Calculated properties

When Mg1 Ti1 Zn1 (space group P4/nmm) (in the unit cell of MgHfZn) is calculated with r2SCAN (remark: without LO-TO splitting), the highest zone-center phonon frequency is 247 cm-1.
We ran PBEsol on silver hexafluoroantimonate (AgSbF6) (space group R-3) (under 3 GPa pressure) (remark: without LO-TO splitting) and found that its highest zone-center phonon frequency is 613 cm-1.
We ran MACE-MPA-0 (machine-learned potential) on As2 C2 Hf1 Ti3 (space group P3m1) (remark: without LO-TO splitting) and found that its highest zone-center phonon frequency is 496 cm-1.
We ran HSE06+D3 on silicon tetrabromide (SiBr4) (space group I-42m) (under 4 GPa pressure) (remark: without LO-TO splitting) and found that its highest zone-center phonon frequency is 495 cm-1.
When MgCdSTe (space group P3m1) (+1% uniaxial strain along [0001]) is calculated with optPBE-vdW (remark: without LO-TO splitting), the highest zone-center phonon frequency is 331 cm-1.
When CdI2-type silicon disulfide (space group P-3m1) (uniaxial strain ∥ [11-20]: +0.5%) is calculated with rVV10 (remark: without LO-TO splitting), the highest zone-center phonon frequency is 540 cm-1. In experiments on unstrained SiS2 (bulk chain structure of edge-sharing tetrahedra, Ibam), the highest zone-centre phonon is 630 cm⁻¹ (Raman).
When Ga5 La1 Ru1 (space group P4/mmm) is calculated with PET-OMAD-S (machine-learned potential) (remark: without LO-TO splitting), the highest zone-center phonon frequency is 234 cm-1.
When Ir1 Na1 Se2 (space group R-3m) is calculated with PET-OMAD-S (machine-learned potential) (remark: without LO-TO splitting), the highest zone-center phonon frequency is 213 cm-1.
When YSeO3F (space group P21/m) is calculated with r2SCAN+D3(BJ)-ATM (remark: without LO-TO splitting), the highest zone-center phonon frequency is 868 cm-1.
We ran PBEsol on Cu1 Ga1 O4 Si1 (space group Imma) (remark: without LO-TO splitting) and found that its highest zone-center phonon frequency is 856 cm-1.
When In2 S1 Se5 Y2 (space group Cm) (uniaxial strain ∥ [001]: -3%) is calculated with r2SCAN+D3(BJ) (remark: without LO-TO splitting), the highest zone-center phonon frequency is 293 cm-1.
We ran PET-OMAD-S (machine-learned potential) on Hg1 Mg1 Te3 Zn1 (space group Cm) (remark: without LO-TO splitting) and found that its highest zone-center phonon frequency is 251 cm-1.
We ran PBEsol on orthorhombic LaYO3 (space group Pnma) (at 6 GPa) (remark: without LO-TO splitting) and found that its highest zone-center phonon frequency is 633 cm-1.
We ran SevenNet-l3i5 (machine-learned potential) on Sr4TeSe3 (space group R-3m) (remark: without LO-TO splitting) and found that its highest zone-center phonon frequency is 162 cm-1.
We ran PET-OMAD-S (machine-learned potential) on Au1 Cl1 Rb2 (space group Cmcm) (uniaxial strain ∥ [010]: +1.2%) (remark: without LO-TO splitting) and found that its highest zone-center phonon frequency is 136 cm-1.
We ran PBEsol on Ba1 Ca1 Ga4 O8 (space group Imm2) (remark: without LO-TO splitting) and found that its highest zone-center phonon frequency is 754 cm-1.